Simulation summary

Na6H2Cl3F (#8) / HSEsol / volume: 18 Å³ per atom
BaLaCuS3 (#63) / DFT-r2SCAN / volume: 25 Å³ per atom
FeCo3Pd2 (P-3m1) / DFT-r2SCAN / volume: 13 Å³ per atom
Ba2Zn3TlSn4 (P-4m2) / r²SCAN+SOC / volume: 27 Å³ per atom
CaAgSb (Pnma) / DFT-PBEsol / volume: 24 Å³ per atom [measured: volume 24.75 Å³/atom (diffraction)]
V7Mo2 (#12) / r²SCAN+rVV10 / volume: 14 Å³ per atom
TaPt (#51) / DFT-r2SCAN / volume: 16 Å³ per atom
V4Ru8GaSi3 (Pmmm) / MACE-MPA-0 (machine-learned potential) / volume: 13 Å³ per atom
ZnCd5SnO8 (#71) / AM05 / volume: 13 Å³ per atom
Zn4SnPbGe2As8 (#5) / PBEsol+D3 / volume: 24 Å³ per atom
Sr4SnO6 (#167) / optPBE-vdW / volume: 16 Å³ per atom
Ruddlesden-Popper Sr3Fe2O6 / DFT-PBEsol (remark: not the ground state) / volume: 13 Å³ per atom
SrAs2S4 (#1) / DFT-r2SCAN / volume: 26 Å³ per atom
Ta5WRu4 (#123) / DFT-r2SCAN / volume: 16 Å³ per atom
Ti2RuFe2IrZn2 (#115) / MACE-MPA-0 (machine-learned potential) / volume: 14 Å³ per atom
Ti6MoFe (#69) / EAM (force field) / volume: 16 Å³ per atom
Sn3GeO8 (#71) / DFT-HSE06 / volume: 11 Å³ per atom
Hf4ZrRh (P4/mmm) / DFT-r2SCAN / volume: 21 Å³ per atom
MnSn (#191) / DFT-r2SCAN / volume: 19 Å³ per atom
La2AlInSe4 (#6) / PET-OMat-S (machine-learned potential) / volume: 26 Å³ per atom
BaSrIrGa (#8) / DFT-HSE06 / volume: 35 Å³ per atom
BaAgSi (#198) / DFT-PBEsol / volume: 27 Å³ per atom
Mg8Ni5PdCu2 (P2/m) / DFT-PBEsol / volume: 14 Å³ per atom
double perovskite Sr2CoOsO6 (#87) / DFT-r2SCAN / volume: 12 Å³ per atom
LaCrAs2 (#166) / DFT-PBEsol / volume: 21 Å³ per atom
Na3Sr3Sb2Bi (#189) / DFT-r2SCAN / volume: 32 Å³ per atom
Hf4Zr4Mo3WIr4 (P-43m) / r²SCAN-L / volume: 18 Å³ per atom
LiTlZnSe2 (#12) / MACE-MPA-0 (machine-learned potential) / volume: 25 Å³ per atom
CsS (#189) / DFT-r2SCAN / volume: 40 Å³ per atom [measured: CsS (Immm): volume 43.97 Å³/atom (diffraction)]
Ga3PtAg12 (#229) / PET-MAD-S 1.6 (machine-learned potential) / volume: 17 Å³ per atom
BaPt2P3 (P21/c) / PET-OMat-S (machine-learned potential) / volume: 23 Å³ per atom
K3NbO2S2 (#42) / DFT-HSE06 / volume: 28 Å³ per atom